tetragonal Na2ZnSnSe4 (#121), I-42m ordering, 33% unlike pairs by SOGGA => energy difference ΔE with respect to the I-42m arrangement having 100% dissimilar-atom pairs 45.07 meV atom⁻¹
Ba3La6CoCu2 (P-31m) by HSE06 => N(E) within ~0.4 eV of EF 1.361 states/eV per atom
tetragonal MgFe2Pd9 (#139), I4/mmm ordering, 67% unlike pairs by MACE-MPA-0 (machine-learned potential) => cell volume per atom 15.1 Å³ per atom
rhombohedral BaPbCl (#166) by r²SCAN (remark: doubtful: it includes the strain energy of another functional's geometry) => formation energy from the elements -1.75 eV per atom
trigonal Pd2Sn3 (#164) by r²SCAN => cell volume per atom 21.6 Å³ per atom
Ag3Sn (P63/mmc), +1.6% biaxial strain in the (10-10) plane by r²SCAN => cell volume per atom 19.1 Å³ per atom [lab value: unstrained Ag3Sn (Pmmn): volume 18.49 Å³/atom (diffraction)]
monoclinic In4SiO8 (#12), under 4 GPa pressure by WC (remark: doubtful) => directional harmonic mean hole mass ⟨1/mh*⟩⁻¹ 3.422 m_0
Fe4Ir (I4/m) by PBEsol => N(E) within ~0.2 eV of EF 0.961 states/eV per atom, spin polarization ratio near the Fermi energy 3.31 %, maximum local spin moment 2.425 Bohr magnetons